Simulation summary

- Nb2RhCo2 [P4/mbm], Ag substituting for Rh, 1 in 6: SG4 DOS near EF (about ±0.4 eV) 0.805 states/eV per atom
- In2Al3P5(11-20) surface [R3m, No. 160], 8.0 Å slab: PBEsol+D3(BJ) electron affinity χ 4.29 eV
- MnGa4 [Im-3m, No. 229], Pt atom occupying a Mn lattice site (Pt_Mn), 1-in-8 replacement: r2SCAN meta-GGA (remark: doubtful) energy of substitution 0.48 eV
- K2S2O5 [P21/m], (010) surface, 6.1 Å film: vdW-DF2 (remark: doubtful: it includes the strain energy of another functional's geometry) surface energy σ 0.37 J m⁻²
- K2NiF4-type K2CoF4(001) surface, 6.5 Å slab: r2SCAN meta-GGA workfunction 2.56 eV
- Ag2HgSiSe4(100) surface [I-42m, No. 121], 5.8 Å slab: r2SCAN meta-GGA valence band maximum below the vacuum level 5.86 eV
- hexagonal VSi2: r2SCAN meta-GGA E_f -0.46 eV atom⁻¹ [measured: formation enthalpy -112.4 kJ/mol (powder, high-temperature calorimetry)]
- Ga2AlNAs2 [P3m1, No. 156], C atom occupying a N lattice site (C_N) (next to 1 Al), 12.5% C-doped: GGA-PBEsol DOS near EF (about ±0.4 eV) 0.117 states/eV per atom
- ZrRhSn [P-62c, No. 190], Ag atom occupying a Rh lattice site (Ag_Rh) (9-fold site), 1-in-12 replacement: optB88-vdW DOS near EF (about ±0.4 eV) 0.459 states/eV per atom
- YPd2ZnGa2 [P-3m1, No. 164]: r2SCAN meta-GGA volume per atom 17.6 Å³/atom
- 2H-TaS2, Sn atom occupying a S lattice site (Sn_S), 6.25% Sn-doped: rVV10 (remark: doubtful: the average over energy may be far from the value at the Fermi level itself, and can even change the other way) DOS near EF (about ±0.4 eV) 0.571 states/eV per atom
- ScMnGe [P4/nmm, No. 129]: GGA-PBEsol elastic stiffness constant C13 71.77 GPa, elastic stiffness constant C33 210.2 GPa, elastic stiffness constant C44 63.75 GPa, largest on-site spin moment 2.129 μB, Poisson's ratio (Voigt–Reuss–Hill average) 0.265, longitudinal wave speed cL in a polycrystal 5.871 km s⁻¹
- R-Nb2O5 [C2/m], (010) surface, 5.7 Å film: HSE06 hybrid DFT electron affinity χ 3.32 eV [measured: Nb2O5 (phase not stated): electron affinity 4.25 eV]
- La3PAs2 [Immm, No. 71]: HSE06 hybrid DFT (remark: doubtful: the gap is so narrow that the bands may be crossed or inverted) calculated bandgap energy 0.06 eV
- AlB2-type ZrB2 [P6/mmm], Au substituting for Zr, 1 in 8: DFT-LDA (remark: doubtful: it includes the strain energy of another functional's geometry) energy of substitution 6.47 eV
- SiGe [Pmm2, No. 25], Co atom occupying a Si lattice site (Co_Si) (site 3 of 5), 1-in-16 replacement: DFT-LDA (remark: doubtful: it includes the strain energy of another functional's geometry) energy of substitution 1.31 eV